As measured, unstrained LiBiO3 (Pccn) has an optical gap of 1.7 eV (diffuse reflectance). LiBiO3 (#148) (in the LiNbO3 lattice) was studied in revPBE, where its computed band gap equals 1.08 eV.
When In0.75Ga0.25P (P63mc) is measured, the band gap is 1.6 eV (nanostructure, 10 K, photoluminescence assigned to band-to-band emission). ordered In0.75Ga0.25P (#8) (uniaxial [001] strain of +0.5%) was studied in DFT (PBEsol), where its computed Eg^dir equals 0.567 eV.
GeZrSi2O8 (#119) was studied in DFT (PBE), where its density equals 4.580 g/cm³, its average distance from each atom to its closest neighbor equals 1.713 angstrom, its a equals 6.462 angstrom, its cell parameter along the c axis equals 6.043 angstrom and its mean bond length between the Ge site and its 8 nearest neighbours equals 2.139 angstrom.
In experiments on KCu2TaSe4 (Ama2), the volume is 25.52 Å³/atom (diffraction). KCu2TaSe4 (#40) was studied in PET-MAD-S 1.6 (machine-learned potential), where its volume per atom equals 26.2 Å³/atom.
Experiment gives Sb (Pm-3m) at ambient pressure a volume of 31.55 Å³/atom (diffraction). simple cubic Sb (at p = 1.5 GPa) was studied in DFT (PBE), where its volume per atom equals 29.3 Å³/atom.
TaMoC2 (#123) was studied in MACE-MPA-0 (machine-learned potential) (remark: without LO-TO splitting), where its highest Γ-point phonon frequency equals 425 cm-1.
InNaO (#111) (in the InAgO lattice) was studied in r2SCAN meta-GGA, where its computed band gap equals 0.00 eV.
CuAu-ordered In0.5Ga0.5Sb was studied in PET-OMat-S (machine-learned potential), where its bulk modulus B0 equals 39 GPa.
Experiment gives Ni (Fm-3m) an ordered moment of 0.6 μB (fcc, for Ni, 0 K, neutron diffraction). Within r2SCAN meta-GGA, fcc Ni is found to have a DOS near EF (about ±0.2 eV) of 1.258 states/eV per atom, a ⟨vF⟩ of 3.490 10⁵ m/s, a spin polarisation of the electronic states near the Fermi level of -77.17 % and a maximum local spin moment of 0.829 μB.
TaSi2C3 (#156) was studied in DFT-LDA (remark: doubtful: it includes the strain energy of another functional's geometry), where its formation enthalpy equals 0.56 eV/atom.
SrZrPt4 (#216) ((110) biaxial strain, ε = +1.5%) was studied in PET-MAD-S 1.6 (machine-learned potential), where its volume per atom equals 18.8 Å³/atom.
Within PBE+D3, Li8PbO6 (#148) is found to have an effective mass of electrons of 0.68 m_e.